Simulation summary

DSH run on CN (Pnnm) finished: computed max. energy gap near EF = 5.977 eV, computed energy gap between occupied and unoccupied states = 5.977 eV
HLE16 run on NaBi3O4Br2 (Amm2), sulfur replacing oxygen, on 1 of 12 sublattice sites finished: computed max. energy gap near EF = 2.862 eV, computed energy gap between occupied and unoccupied states = 2.862 eV
HSE06 run on LaAuS2 (Pmma), neutral gold on the lanthanum site, simulation box of 32 atoms finished: computed max. energy gap near EF = 1.324 eV, computed energy gap between occupied and unoccupied states = 0.021 eV
HSE06 run on chalcopyrite ZnGeAs2, sodium replacing germanium, 12.5% Na doping finished: computed max. energy gap near EF = 0.397 eV, computed energy gap between occupied and unoccupied states = 0.000 eV; vs measured: undoped ZnGeAs2 (chalcopyrite, I-42d): band gap = 1.15 eV (300 K)
r2SCAN+rVV10 run on scheelite-type BaWO4 (I41/a), Na substituting for Ba, 1 in 8 finished: computed max. energy gap near EF = 5.092 eV, computed energy gap between occupied and unoccupied states = 0.000 eV
HSE06 run on MgZn5S4Se2 (Cm), Ga substituting for Zn (site 4 of 5), 1 in 10 finished: computed max. energy gap near EF = 2.285 eV, computed energy gap between occupied and unoccupied states = 0.000 eV
DD-RSH-CAM run on CrFCl2 (Immm), sulfur replacing chlorine, on 1 of 16 sublattice sites finished: computed max. energy gap near EF = 3.713 eV, computed energy gap between occupied and unoccupied states = 3.713 eV, total spin moment per cell = 1 μB, max. atomic spin moment ms = 2.652 μB
DD-r2SCANH run on Ba3SiO5 (P-43m), antimony replacing silicon, on 1 of 4 sublattice sites (remark: doubtful) finished: computed max. energy gap near EF = 2.568 eV
HSE06 run on SnI2O6F2, sheet finished: computed max. energy gap near EF = 5.057 eV, computed energy gap between occupied and unoccupied states = 5.057 eV
HSE06 run on MgSeO4 (I-4), sulfur replacing oxygen, on 1 of 16 sublattice sites finished: computed max. energy gap near EF = 4.786 eV, computed energy gap between occupied and unoccupied states = 4.786 eV
HSE06 run on InGa5AlP7 (Imm2) finished: computed max. energy gap near EF = 2.103 eV, computed energy gap between occupied and unoccupied states = 2.103 eV
r2SCANh run on CuGa3As2Te2 (P-4m2) finished: computed max. energy gap near EF = 0.867 eV, computed energy gap between occupied and unoccupied states = 0.867 eV
HSE06 run on K2BeGeTe4 (I-4) finished: computed max. energy gap near EF = 1.678 eV, computed energy gap between occupied and unoccupied states = 1.678 eV
CAM-B3LYP run on BaSr5TiO8 (P1), close pair finished: computed max. energy gap near EF = 7.202 eV, computed energy gap between occupied and unoccupied states = 7.202 eV
r2SCAN run on wolframite-type ScTaO4, bromine replacing oxygen (next to 2 Sc and 1 Ta), on 1 of 16 sublattice sites finished: computed max. energy gap near EF = 2.677 eV, computed energy gap between occupied and unoccupied states = 0.863 eV
r2SCAN+D3(BJ) run on ordered In0.75Ga0.25Se0.5S0.5 (Cm) finished: computed max. energy gap near EF = 1.646 eV, computed energy gap between occupied and unoccupied states = 1.646 eV
HISS run on ordered In0.375Ga0.625Se0.75S0.25 (Pm) finished: computed max. energy gap near EF = 1.939 eV, computed energy gap between occupied and unoccupied states = 1.939 eV
r2SCAN+rVV10 run on h-GaTe, tin replacing tellurium, on 1 of 16 sublattice sites finished: computed max. energy gap near EF = 0.307 eV, computed energy gap between occupied and unoccupied states = 0.307 eV; vs measured: GaTe (P63/mmc): smallest direct gap = 1.45 eV (film, optical transmission)
revM11 run on Pb8SSe7 (Pmmm) finished: computed max. energy gap near EF = 5.569 eV, computed energy gap between occupied and unoccupied states = 5.569 eV
DD-RSH-CAM run on ordered In0.6Ga0.4P (C2) finished: computed max. energy gap near EF = 1.803 eV, computed energy gap between occupied and unoccupied states = 1.803 eV
HSE06 run on BaNiO3 (P6_3mc), cobalt replacing nickel, on 1 of 6 sublattice sites (remark: doubtful) finished: computed max. energy gap near EF = 2.503 eV
HSE06 run on Hf2TiS4Se2, atomically thin sheet finished: computed max. energy gap near EF = 1.117 eV, computed energy gap between occupied and unoccupied states = 1.117 eV
HISS+SOC run on cubic spinel ZnGa2O4, selenium replacing zinc, 12.5% Se doping finished: computed max. energy gap near EF = 3.299 eV, computed energy gap between occupied and unoccupied states = 3.299 eV
HSE06 run on CaBi2S4, neutral sulfur monovacancy (6-fold site) in a sheet, simulation box of 28 atoms finished: computed max. energy gap near EF = 0.934 eV, computed energy gap between occupied and unoccupied states = 0.265 eV
N12 run on two-layer pseudowollastonite (CaSiO3), yttrium replacing calcium (site 2 of 2), on 1 of 6 sublattice sites finished: computed max. energy gap near EF = 4.895 eV, computed energy gap between occupied and unoccupied states = 0.000 eV
HSE06 run on lanarkite-type Pb2MoO5 finished: computed max. energy gap near EF = 4.072 eV, computed energy gap between occupied and unoccupied states = 4.072 eV; vs measured: band gap = 4.25 eV (single crystal, optical absorption edge)
HISS run on AgBiW2O8 (C2/m), neutral oxygen self-interstitial, simulation box of 24 atoms finished: computed max. energy gap near EF = 4.336 eV, computed energy gap between occupied and unoccupied states = 4.336 eV
HSE06 run on PbSnO3 (C2/c), chlorine replacing oxygen (site 1 of 3), on 1 of 24 sublattice sites finished: computed max. energy gap near EF = 2.131 eV, computed energy gap between occupied and unoccupied states = 0.000 eV; vs measured: undoped PbSnO3 (Fd-3m): band gap = 2.8 eV (powder, UV-vis diffuse reflectance)
DD-RSH-CAM run on MgCdZn4S6 (R3m) finished: computed max. energy gap near EF = 3.440 eV, computed energy gap between occupied and unoccupied states = 3.440 eV
HSE12s run on SnGeS2Se2 (P3m1), neutral Se-on-S antisite (next to 3 Ge), 24-atom cell finished: computed max. energy gap near EF = 0.718 eV, computed energy gap between occupied and unoccupied states = 0.718 eV
r2SCAN+D3(BJ) run on ordered Cd0.5Zn0.5I2 (P-4m2) finished: computed max. energy gap near EF = 2.724 eV, computed energy gap between occupied and unoccupied states = 2.724 eV
HSE06 run on wurtz-kesterite Ag2ZnSiS4, bismuth replacing sulfur (site 4 of 4), on 1 of 16 sublattice sites finished: computed max. energy gap near EF = 1.105 eV, computed energy gap between occupied and unoccupied states = 1.105 eV, total spin moment per cell = 1 μB, max. atomic spin moment ms = 0.250 μB; vs measured: undoped Ag2ZnSiS4 (Pc): optical gap = 3.28 eV